Simulation summary

tetragonal CaSnO2 in #99; r2SCAN+rVV10; lowest zone-center optical phonon frequency (negative if imaginary): 170.3 cm⁻¹
hexagonal Mn3Ni3AsP2 in #174, (0001) in-plane biaxial strain of -1.2%; DFT (PBEsol); calculated band gap: 0.00 eV
tetragonal ordered Ba0.5Ca0.5ZrO3 in #123; DFT (PBEsol); lowest zone-center optical phonon frequency (negative if imaginary): -147.1 cm⁻¹
tetragonal RuCuNi in #107; PET-OMat-S (machine-learned potential); heat of formation: 0.17 eV atom⁻¹
Rb2Au2I5Cl in Cm, -1% biaxial strain in the (100) plane; DFT (r2SCAN); unit-cell edge length a: 13.46 Å; lattice parameter b: 7.954 Å; lattice parameter c: 8.542 Å; crystal density: 5.228 g/cm^3; average nearest-neighbor distance ⟨dNN⟩: 2.769 Å; minimum first-shell distance around Cl: 2.337 Å
orthorhombic ordered Zr0.75Ti0.25O2 in #25; PBE+U; atomic volume: 11.3 Å³ per atom
cubic Mg2AlTaO6 in #225; AM05; calculated smallest direct gap: 1.694 eV
SnGeSiN4 in Pm; DFT (PBEsol); unit-cell edge length a: 7.949 Å; lattice parameter b: 3.124 Å; lattice parameter c: 8.101 Å; crystal density: 5.135 g/cm^3; average nearest-neighbor distance ⟨dNN⟩: 1.828 Å; cell angle beta (conventional cell): 117.7 °
ZnSnPAs in Pmm2; PET-OMat-S (machine-learned potential); lowest zone-center optical phonon frequency (negative if imaginary): 67.71 cm⁻¹
rhombohedral ordered ZnS0.5Se0.5 in #160, +2.4% strain along [0001], no Poisson relaxation; PBE0@PBE; calculated band gap: 3.13 eV
tetragonal Nb2Se5 in #139, P = 2 GPa; DFT (PBEsol); atomic volume: 37.1 Å³ per atom
rhombohedral ordered W0.5Mo0.5 in #166; vdW-DF2; near-Fermi-level density of states (DOS, window half-width ≈ 0.4 eV): 0.621 states/eV per atom; E − E(Cmmm ordering): -2.076 meV atom⁻¹
rhombohedral ordered Cd0.5Zn0.5MnTe2 in #160, +1.6% uniaxial strain parallel to [11-20]; DFT (PBE); total magnetic moment per atom: 1.25 μB/atom
Cs2PtBr6 in Fm-3m; HSE06@PBE; calculated band gap: 2.47 eV [experiment: optical gap 1.88 eV (powder)]
monoclinic LiFe2P2O8 in #8; DFT (r2SCAN); total magnetic moment per atom: 0.00 μB/atom
tetragonal Al3Sb in #139; PBE+D3(BJ); atomic volume: 19.1 Å³ per atom
ZnB2CSi in Pmn21, +1.2% uniaxial strain along [100]; CHGNet 0.3.0 (machine-learned potential) (remark: doubtful: it relaxed to a cell whose proportions differ from the given one's by over 8%); ΔE vs. the undeformed cell: 0.938 meV atom⁻¹; uniaxial tensile stress (negative in compression): 2.143 GPa
hexagonal KCo2Ga9 in #191; DFT-LDA; atomic volume: 16.5 Å³ per atom
PtCu in P4mm, -4.5% uniaxial strain along [100]; MEAM (force field); ΔE vs. the undeformed cell: 16.00 meV atom⁻¹; uniaxial tensile stress (negative in compression): -9.219 GPa
GaSb; DFT-LDA (remark: doubtful: so small a gap may close between the k-points); calculated band gap: 0.07 eV [experiment: band gap 0.7 eV (zincblende, 300 K)]
orthorhombic Fe2PtNi in #47, +1.2% uniaxial strain parallel to [010]; DFT-LDA; near-Fermi-level density of states (DOS, window half-width ≈ 0.2 eV): 0.706 states/eV per atom; mean carrier speed at the Fermi energy: 3.732 10⁵ m/s; spin polarisation near the Fermi level: -30.90 %; highest spin magnetic moment among all atomic sites: 2.582 μ_B
orthorhombic Sc2AlN3 in #71; TASK; calculated band gap: 1.29 eV
rhombohedral Al4Ta3C6 in #166; PET-OMAD-S (machine-learned potential); atomic volume: 11.1 Å³ per atom
tetragonal Bi2OSeCl2 in #115; DFT (PBE); calculated smallest direct gap: 1.444 eV